PBE+D3(BJ) run on 2H-SnS₂ (space group P3̄m1), biaxially strained by -2.4% in the (0001) plane finished: calculated smallest direct gap = 1.869 eV; vs observed: unstrained SnS2 (P-3m1): smallest direct gap 2.88 eV (optical measurement)